Calculated properties

| formula | space group | case | method | result | expt. |
|---|---|---|---|---|---|
| (1 0 0)-oriented KCO$_2$H surface | Cmcm | 5.8 Å thick layer | HISS | calculated lowest direct band-gap energy E$_{dir}$ 7.516 eV | - |
| (1 0 0)-oriented ordered In$_{0.8}$Ga$_{0.2}$As$_{0.4}$Sb$_{0.6}$ surface | Imm2 | 8.9 Å thick layer | LDA | calculated lowest direct band-gap energy E$_{dir}$ 0.579 eV | - |
| (1 0 0)-oriented GaAl$_2$N$_3$ surface | I$\bar{4}$m2 | 4.7 Å thick layer | HSE06 | calculated lowest direct band-gap energy E$_{dir}$ 2.884 eV | GaAl2N3 (alloy, P63mc): band gap = 4.87 eV (film, optical transmittance and reflectance) |
| Hf$_2$ZrSnS$_8$ | C2/m | freestanding sheet, 3 monolayers | HSE12 | calculated lowest direct band-gap energy E$_{dir}$ 2.374 eV; hole effective mass m$_h$* harmonically averaged over directions 2.179 m_e | - |
| SrO3 | Aea2 | (100) surface, 8.8 Å film | PBEsol | calculated lowest direct band-gap energy E$_{dir}$ 2.177 eV | - |
| (1 0 1)-oriented AgAlSe$_2$ surface | P4$_2$/m | 17.2 Å thick layer | PBEsol | calculated lowest direct band-gap energy E$_{dir}$ 2.271 eV | bulk AgAlSe2 (I-42d): band gap = 2.55 eV |
| (11$\bar{2}$0)-oriented MgBeZn$_2$Te$_4$ surface | P3m1 | 4.2 Å thick layer | HISS | calculated lowest direct band-gap energy E$_{dir}$ 4.084 eV | - |
| (11$\bar{2}$0)-oriented Sr$_2$YSbO$_6$ surface | R$\bar{3}$ | 8.8 Å thick layer | HSE06 | calculated lowest direct band-gap energy E$_{dir}$ 3.973 eV | - |
| Sb$_2$SSeI$_2$ | Pm | - | HISS+SOC | calculated lowest direct band-gap energy E$_{dir}$ 1.768 eV; hole effective mass m$_h$* harmonically averaged over directions 0.869 m_e | - |
| CsGaH$_4$ | Pnma | - | r2SCAN | calculated lowest direct band-gap energy E$_{dir}$ 5.496 eV | - |
| K2TlPO4 | Imm2 | (100) surface, 11.3 Å film | HISS | calculated lowest direct band-gap energy E$_{dir}$ 5.135 eV | - |
| (1 0 0)-oriented AgZnPO$_4$ surface | I$\bar{4}$ | 5.1 Å thick layer | HSEsol | calculated lowest direct band-gap energy E$_{dir}$ 3.979 eV | - |
| (1 0 0)-oriented Na$_4$GaI$_5$ surface | C2/m | 13.1 Å thick layer | N12 | calculated lowest direct band-gap energy E$_{dir}$ 2.906 eV | - |
| ordered In$_{0.5}$Ga$_{0.5}$Se | Pmm2 | freestanding sheet, 2 monolayers | HISS | calculated lowest direct band-gap energy E$_{dir}$ 2.423 eV | - |
| CaB2C2 | I4/mcm | - | HSE06 | calculated lowest direct band-gap energy E$_{dir}$ 1.664 eV | - |
| ordered Mg$_{0.5}$Hg$_{0.5}$Se | I$\bar{4}$2d | - | HSE06 | calculated lowest direct band-gap energy E$_{dir}$ 1.640 eV | - |